Within PBE, monoclinic GeSiO4 (space group Cc, #9) is found to have an effective mass of electrons of 0.57 m₀.
trigonal CoFe2Ni (space group P3m1, #156) (constrained to the CoPd2Ni lattice) was studied in LDA, where its DOS within ~0.2 eV of EF equals 1.271 states/eV per atom, its ⟨vF⟩ equals 2.061 10⁵ m/s, its degree of spin polarisation around EF equals -71.72 % and its largest atomic spin magnetic moment equals 2.601 μB.
tetragonal KLaHf2O6 (space group P4/mmm, #123) was studied in MACE-MPA-0 (machine-learned potential), where its C44 equals 76.81 GPa, its Poisson's ratio (Voigt–Reuss–Hill average) equals 0.279, its vL (polycrystal) equals 6.248 km s⁻¹, its aggregate shear-wave velocity VS equals 3.460 km s⁻¹ and its Debye temperature from elastic constants equals 476.0 K.
GaAs was studied in PBEsol, where its theoretical density equals 5.292 g/cm^3, its avg. NN distance rNN equals 2.452 Å, its unit cell dimension a equals 5.663 Å and its ⟨d⟩ from the As site to its 4 NNs equals 2.452 Å. Measurements on it find a density of 5.31 g/cm³ (crystalline) and a = 5.653 Å (300 K, bulk).
rhombohedral NiAl (space group R-3m, #166) was studied in PBE, where its volume equals 12.6 Å³/atom. Experimentally, NiAl (Pm-3m) has a volume of 11.96 Å³/atom (diffraction).
Within PBE, trigonal Ba2HfTiTe6 (space group P-3m1, #164) (at p = 3 GPa) is found to have a unit cell dimension a of 7.555 Å, a unit-cell parameter c of 6.315 Å, a theoretical density of 6.738 g/cm^3, an avg. NN distance rNN of 2.975 Å and a ⟨d⟩ from the Ti site to its 8 NNs of 2.872 Å.
Within PBEsol, tetragonal CuAlCl4 (space group P-42c, #112) (+0.5% strain applied along the [001] axis) is found to have an average transverse strain of -0.254 %.
orthorhombic Fe2Au3Ni3 (space group Pmmm, #47) was studied in EAM (force field) (remark: without LO-TO splitting), where its top zone-centre optical mode equals 225 cm^-1.
Within PBE+rVV10L, 2H-Ge (biaxially strained by -1% in the (0001) plane) is found to have a volume of 23.5 Å³/atom. In experiments on unstrained Ge (Fd-3m), the volume is 22.63 Å³/atom (diffraction).
RuPtNi2Si4 (space group Pm) (+3% uniaxial strain along [100], other dimensions held) was studied in LDA, where its DOS within ~0.2 eV of EF equals 0.332 states/eV per atom.
β-NaS (biaxially strained by +1% in the (0001) plane) was studied in GLLB-SC, where its calculated band gap equals 2.88 eV.
tetragonal Co9Pt2Pd (space group P4/mmm, #123) was studied in SevenNet-l3i5 (machine-learned potential), where its lowest optical phonon frequency at Γ (imaginary shown as negative) equals -72.85 cm^-1.
hexagonal BiSbTe4 (space group P-6m2, #187) was studied in PBE (remark: doubtful: it includes the strain energy of another functional's geometry), where its formation enthalpy equals 0.10 eV atom⁻¹.
monoclinic CdHgBr4 (space group C2/m, #12) (constrained to the CdHgCl4 lattice) was studied in PBEsol0, where its calculated band gap equals 3.21 eV.
Within PET-OMat-S (machine-learned potential), Mg3ZnSe4 (space group R-3m) is found to have a Hill-averaged shear modulus GH of 30.17 GPa, an E_Hill of 77.51 GPa, a C11 of 105.4 GPa, a C12 of 41.11 GPa, a C13 of 33.22 GPa and a C33 of 113.6 GPa.
Within optB88-vdW, spinel CoFe2O4 (space group Fd-3m, #227) is found to have a net magnetic moment μ of 0.68 Bohr magnetons per atom. Measurements on it find a saturation moment per atom of 0.529 μB (inverse spinel, extrapolated to 0 K).
Within r²SCAN, trigonal Mo3CrN4 (space group P-3m1, #164) (P3m1 configuration, 12% heteroatomic pairs) is found to have a DOS within ~0.4 eV of EF of 0.553 states/eV per atom.
cubic Sc3LaB (space group Pm-3m, #221) was studied in LDA, where its lowest optical phonon frequency at Γ (imaginary shown as negative) equals 41.36 cm^-1.
monoclinic CdZn3Te4 (space group Cm, #8) was studied in PBEsol, where its volume equals 29.4 Å³/atom.
tetragonal Ca3Sn2Te7 (space group I4/mmm, #139) (at p = 2 GPa) was studied in PBEsol, where its unit cell dimension a equals 5.483 Å, its unit-cell parameter c equals 25.24 Å, its theoretical density equals 5.475 g/cm^3, its avg. NN distance rNN equals 2.899 Å and its Ca-site bond distance averaged over the first neighbor shell equals 3.426 Å.
Within PBE, rhombohedral CuNbO3 (space group R-3c, #167) (-1% strain applied along the [11-20] axis) is found to have an E_strain of 0.432 meV per atom and a uniaxial stress (tension positive) of -1.161 GPa.
Within HSE06@PBE, CsAg3O2 (space group P-3m1) is found to have a calculated band gap of 2.54 eV.
Within r²SCAN, orthorhombic Ga4N3As (space group Pmm2, #25) is found to have a DOS within ~0.2 eV of EF of 0.077 states/eV per atom.
In2PAs (space group P3m1) (-1.5% uniaxial strain along [0001]) was studied in PBEsol, where its E_strain equals 1.957 meV per atom and its uniaxial stress (tension positive) equals -1.552 GPa.